First-principles data

## ThCr2Si2-type TbFe2Ge2
HSE06 results
calculated bandgap energy: 0.00 eV

## ZnCdN12 (No. 1)
SOGGA results
calculated bandgap energy: 2.92 eV

## NaGaSi (No. 194)
HSE06 results
calculated bandgap energy: 0.68 eV

## AuSnBi (No. 216), (110) surface, t_film = 4.8 Å
GGA-PBEsol results
calculated bandgap energy: 0.00 eV

## Ag3Zn3Al (P63/m), (0001) surface, 8.9 Å film
HSE06 results
calculated bandgap energy: 0.00 eV

## Co4PdNi3 (C2/m), (010) surface, 3.8 Å film
r²SCAN results
calculated bandgap energy: 0.00 eV

## Pt5Zn4Ga (No. 123)
HSE06 results
calculated bandgap energy: 0.00 eV

## Sb2SeTe2 (P-1), sheet, 2 layers
HSE06+D3 results
calculated bandgap energy: 0.75 eV
measured: bulk Sb2SeTe2 (R-3m): band gap 0.34 eV (296 K, optical transmission)

## RuIr5 (No. 65), (100) surface, t_film = 3.8 Å
HSE06 results
calculated bandgap energy: 0.00 eV

## Pt2Pd3Cu (No. 123), (101) surface, t_film = 10.7 Å
r²SCAN+SOC results
calculated bandgap energy: 0.00 eV

## ScMnSi (P4/nmm), (100) surface, 7.5 Å film
GGA-PBEsol results
calculated bandgap energy: 0.00 eV

## RbLiBr2 (No. 71)
HSE06 results
calculated bandgap energy: 5.32 eV